Calculated properties

- In2GaAl2Sb5 (Imm2): PBEsol volume 31.2 Å³/atom
- rhombohedral Cd1 K4 P2 (R-3m, no. 166): r2SCAN mean electron mass 0.29 m_e
- orthorhombic O8 Ti3 V1 (Cmmm, no. 65), biaxially strained by -2.4% in the (100) plane: PBEsol longest distance from Ti to its first shell of neighbours 1.967 Å, strain normal to the (100) plane 0.891 %
- tetragonal Cr1 La2 O6 (I-42m, no. 121): r2SCAN calculated band gap 2.49 eV; vs observed: Cr1 La2 O6 (C2/c): band gap 2.39 eV (powder, diffuse reflectance absorption edge)
- wurtzite GaN (P63mc), on the lattice of AlN: PBE (remark: without LO-TO splitting) top optical phonon 749 cm-1; vs observed: unstrained GaN (P63mc): highest zone-centre phonon 692 cm⁻¹ (300 K, inelastic x-ray scattering)
- orthorhombic Co5 Ir1 Ti2 (Amm2, no. 38): PBE density of states within about 0.2 eV of the Fermi level 1.290 states/eV per atom
- trigonal ordered WSe₁.₂₅Te₀.₇₅ (P3m1, no. 156): LDA (remark: doubtful: it includes the strain energy of another functional's geometry) energy of formation -0.36 eV/atom
- orthorhombic C2 Ge2 Si3 Ta1 (Cmm2, no. 35), external pressure of 5 GPa: TPSS density of states within about 0.2 eV of the Fermi level 0.312 states/eV per atom
- tetragonal Al2 Ru1 (I4/mmm, no. 139): revPBE energy of formation -0.65 eV/atom
- tetragonal La1 Ni2 Sn2 (I4/mmm, no. 139), external pressure of 2 GPa: PBEsol density of states within about 0.2 eV of the Fermi level 0.786 states/eV per atom
- Ti2Cl3I3 (Pm): r2SCAN+rVV10 net moment 0.01 μB/atom
- rhombohedral As1 Ga4 P2 Sb1 (R3m, no. 160): r2SCAN volume 22.9 Å³/atom
- trigonal Mo2 S5 Se3 W2 (P3m1, no. 156), +3.6% biaxial strain in (0001), no Poisson relaxation: GFN1-xTB (tight binding) (remark: doubtful: it relaxed to a cell whose proportions differ from the given one's by over 8%) lowest optical phonon at the zone centre (negative if imaginary) 10.54 cm⁻¹
- Sc4InN5 (C2/m): PET-MAD-S 1.6 (machine-learned potential) bulk modulus 189 GPa
- orthorhombic Ge1 O2 (C222₁, no. 20): PBE density 3.405 g/cm³, mean distance to the nearest neighbour 1.755 Å, lattice constant a 5.105 Å, lattice constant b 9.148 Å, lattice constant c 8.741 Å, mean distance from the Ge site to its 4 nearest neighbours 1.762 Å; vs observed: Ge1 O2 (tetragonal, P42/mnm): density 6.24 g/cm³
- monoclinic B4 C4 Cu1 Li3 (P2/m, no. 10), uniaxial ε_[001] = +3%, ε⊥ = 0: PBEsol (remark: doubtful: the k-points may have missed a band edge, or a crossing of bands) calculated band gap 0.21 eV
- LiNi2Sn (Fm-3m), +1% biaxial strain in the (110) plane: PBE density of states within about 0.2 eV of the Fermi level 0.638 states/eV per atom, mean Fermi velocity 5.184 10⁵ m/s, energy relative to the unstrained cell 1.506 meV/atom, mean in-plane stress, positive in tension 1.843 GPa
- trigonal Al6 As5 N1 (P3m1, no. 156): GFN1-xTB (tight binding) (remark: doubtful: the cell is unstable against strain in DFT) bulk modulus 70 GPa
- SiO2 (P6422), +1.6% biaxial strain in the (0001) plane: Vashishta (force field) lowest optical phonon at the zone centre (negative if imaginary) -94.05 cm⁻¹
- tetragonal Ag1 In1 Ti2 (P4mm, no. 99): LDA energy of formation -0.08 eV/atom
- Ta4CN (P31m), -0.5% biaxial strain in the (0001) plane: PBEsol density of states within about 0.4 eV of the Fermi level 0.330 states/eV per atom, energy relative to the unstrained cell 1.290 meV/atom, mean in-plane stress, positive in tension -2.752 GPa
- orthorhombic ordered Si₀.₅Ge₀.₅ (Pmna, no. 53): MACE-MPA-0 (machine-learned potential) volume 21.7 Å³/atom
- trigonal H1 Si1 (P-3m1, no. 164), biaxially strained by -3% in the (0001) plane: r2SCAN+D3(BJ) volume 15.4 Å³/atom; vs observed: unstrained H1 Si1 (P-3m1): volume 17.15 Å³/atom (diffraction)
- trigonal C2 Si1 Ta1 (P3m1, no. 156), P3m1 ordered phase, 38% dissimilar pairs: PBE density of states within about 0.4 eV of the Fermi level 0.313 states/eV per atom